Simulation summary

Cd₃ZnSeTe₃ (R3m), at 1 GPa | r²SCAN | cell volume per atom 31 Å^3/atom
Ti₂Sn₂SSe₇, two-dimensional crystal, on the lattice of Zr2Sn2SSe7 | PBEsol | average nearest-neighbor distance 2.552 Å | vertical height h between the lowest and highest atoms 3.069 Å | average distance from the Ti site to its 6 nearest neighbors 2.574 Å
Ti₂SnMoS₈ (C2/m) | PBEsol | shortest S–X distance (X in the first shell) 2.397 Å | longest S–X distance (X = first-shell neighbor) 2.620 Å
anti-CdCl2-type caesium oxide, -2.25% biaxial strain in the (0001) plane, other dimensions held | PBEsol | lowest zone-center optical phonon frequency (negative if imaginary) 51.41 cm-1
AgIn (P3m1), +1.6% biaxial strain in the (0001) plane | MACE-MPA-0 (machine-learned potential) | energy difference ΔE with respect to the unstrained lattice 1.708 meV/atom | avg. in-plane stress (+ = tension) 0.756 GPa
WMo₂ (P3̄m1), +1% biaxial strain in the (0001) plane | PBEsol | density of states N(E) averaged over approximately E_F ± 0.2 eV 0.571 states/eV per atom | average electron speed at the Fermi level 7.397 10⁵ m/s | energy difference ΔE with respect to the unstrained lattice 4.031 meV/atom | avg. in-plane stress (+ = tension) 4.489 GPa
ordered CdS₀.₂₅Te₀.₇₅ (P4̄m2) | HSE06@PBE | calculated min. direct gap 1.202 eV
Sn₃N₄ (tin(IV) nitride) (P31c) | RPBE (remark: doubtful: it includes the strain energy of another functional's geometry) | formation energy 0.5 eV per atom
CaTi₂O₄ (Cmcm), -1.6% uniaxial strain along [010] | PET-OMat-S (machine-learned potential) | energy difference ΔE with respect to the unstrained lattice 1.707 meV/atom | uniaxial tensile stress (negative in compression) -3.215 GPa
Sr₂RuTaO₆ (P4/mmm) | r²SCAN | density of states N(E) averaged over approximately E_F ± 0.2 eV 0.187 states/eV per atom | spin polarisation in the vicinity of the Fermi level -81.39 % | maximum site-projected spin moment 0.819 Bohr magnetons
ordered InSb₀.₂₅As₀.₇₅ (P4̄3m), +3.38% shear strain between [110] and [001] | PBE | energy difference ΔE with respect to the unstrained lattice 3.104 meV/atom | shearing stress (τ) 0.979 GPa
Fe₃PtNi₈ (Pmmm), +1.5% biaxial strain in the (001) plane | PBEsol | longest Pt–X distance (X = first-shell neighbor) 2.571 Å | strain component in the direction normal to (001) -1.794 %
cubic tin(II) telluride | revPBE | cell volume per atom 34 Å^3/atom [lab value: volume 31.55 Å³/atom (diffraction)]
EuSrSeTe (R3m) | MACE-MPA-0 (machine-learned potential) | lowest zone-center optical phonon frequency (negative if imaginary) 81.27 cm-1
PbSiGe2 (R3m) | PET-OMat-S (machine-learned potential) | cell volume per atom 27 Å^3/atom
InGaN2 (P-4m2), +3% uniaxial strain along [001] | PBEsol | calculated min. direct gap 0.198 eV [lab value: In0.5Ga0.5N (alloy, wurtzite, P63mc): band gap 1.75 eV (film, 295 K, optical absorption)]
Ga₃P₂As (Cc) | PBE | formation energy -0.4 eV per atom
Mo₃Pt (Pm3̄m) | PBEsol (remark: doubtful) | average electron speed at the Fermi level 6.034 10⁵ m/s
ErAgSn (F-43m) | r²SCAN | magnetic moment 1.0 μB/atom
TaNbSeSTe₂ (P3m1) | r2SCAN+D3(BJ) | density of states N(E) averaged over approximately E_F ± 0.4 eV 0.695 states/eV per atom
BaS (P63/mmc), started as wurtzite | vdW-DF-cx | energy relative to the rock-salt phase 192.0 meV/atom
Pt4AuCuSn2 (Amm2) | PBE (remark: doubtful: it includes the strain energy of another functional's geometry) | formation energy -0.2 eV per atom
HfZrTi₂Si₈ (Cm), -0.5% biaxial strain in the (001) plane | PBE | longest Si–X distance (X = first-shell neighbor) 2.803 Å | strain component in the direction normal to (001) 0.367 %
MgZn₆O₇ (R3m) | SevenNet-0+D3(BJ) (machine-learned potential) | formation energy -1.7 eV per atom